Crystal; Space group; System; Theory; Remark; Result; experiment
tetragonal V3Re4Al intermetallic; I4/mmm; (2 1 3) face; DFT (r2SCAN); -; surface energy γ 3.5 J/m^2; -
cubic thallium tantalum selenide (Tl3TaSe4); I-43m; (1 1 0) face; r2SCAN+rVV10; -; surface energy γ 0.3 J/m^2; -
orthorhombic B2AsP; Pca21; -; DFT (r2SCAN); -; "calculated density 4.20 g/cm^3; decomposition energy (negative if stable) 22 meV atom⁻¹; cohesion energy 4.93 eV per atom"; -
AgF3; C2/c; -; hybrid DFT (HSE06); -; computed band gap 1.7 eV; -
delafossite CuYO2(01-12) surface; R-3m; -; DFT (r2SCAN); -; valence band maximum below the vacuum level 4.6 eV; -
LaPaC2; R-3m; -; r2SCAN+rVV10; -; cell volume per atom 18 Å³/atom; -
Ba2Ni2GeP; C2/m; -; DFT (r2SCAN); the magnetic order is undecided; "largest atom-resolved magnetic moment 0.15 μ_B; spontaneous magnetization 0.00 T; absolute DOS spin polarization at EF 0.00 %; energy by which FM order is favored over the best competing order -1.5 meV per magnetic atom"; -
monoclinic ZnBe4O5 (zinc beryllium oxide); P21; -; DFT (r2SCAN); -; computed minimum direct energy gap 5.62 eV; -
tetragonal BaCaSn intermetallic; P4/nmm; -; DFT (r2SCAN); -; formation energy from the elements -0.8 eV per atom; -
hexagonal ZrTiMnAl3 intermetallic; P63mc; -; DFT (r2SCAN); -; K0 113 GPa; -
monoclinic ZnV7O17 (zinc vanadium oxide); C2/m; -; r2SCAN+U; -; "shear modulus of elasticity 26 GPa; tensile modulus 67 GPa"; -
CaAu2Zr3O8; P-3m1; -; DFT (r2SCAN); -; net magnetic moment μ 0.0 μB/atom; -
triclinic RuZn5Hg11NaO18; P1; -; hybrid DFT (HSE06); -; computed band gap 1.6 eV; -
AlHfTaN4; P4122; (210) surface; DFT (r2SCAN); -; surface energy γ 1.8 J/m^2; -
monoclinic stannous tungstate (SnWO4); P21/c; -; hybrid DFT (HSE06); -; cell volume per atom 16 Å³/atom; SnWO4 (Pnna): volume 13.65 Å³/atom (diffraction)
orthorhombic LiMg4CrF12 (lithium magnesium chromium fluoride); P21212; -; hybrid DFT (HSE06); -; computed band gap 6.0 eV; -
orthorhombic NbMoN3 (niobium molybdenum nitride); Cmcm; (0 1 0) face; DFT (PBEsol); -; surface energy γ 1.3 J/m^2; -
orthorhombic KNaTe (potassium sodium telluride); Pnma; -; DD-r2SCANH with spin-orbit coupling; -; computed band gap 3.7 eV; -
tetragonal Cu12Ni4Tb7CsSi14Sb2; P4/mmm; -; DFT (r2SCAN); -; "decomposition energy (negative if stable) 17 meV atom⁻¹; Fermi-level density of states 0.36 per eV per atom"; -
monoclinic Nb6O13 (niobium oxide); C2/m; (1 1 0) face; DFT (r2SCAN); -; surface energy γ 0.9 J/m^2; -
orthorhombic SrIrAl4 intermetallic; Pmma; (1 0 2) face; DFT (r2SCAN); -; surface energy γ 1.2 J/m^2; -
cubic Ni3Bi2S2 (nickel bismuth sulfide); I213; (1 1 0) face; RPBE; -; "oxygen adsorption energy calculated with the RPBE functional 0.68 eV; RPBE Ead(CO) -1.75 eV; ΔE(*O) − ΔE(*CO) (GGA-RPBE) 2.44 eV"; -
monoclinic AgInHfS4 (silver indium hafnium sulfide); P2/m; -; r2SCAN+rVV10; -; cell volume per atom 22 Å³/atom; -
La6Cu5Sb8; I-4; -; DFT (r2SCAN); -; "shear modulus of elasticity 41 GPa; tensile modulus 104 GPa"; -